Computed values

DFT (PBE) run on 2H-YCuO2 (P63/mmc) finished: D_calc = 4.897 g/cm3, mean nearest-neighbour distance = 1.949 Å, lattice parameter a = 3.552 Å, c-axis lattice parameter = 11.45 Å, avg. NN distance at the Y site (6 neighbors) = 2.294 Å; vs experiment: a = 3.522, c = 11.42 Å (powder)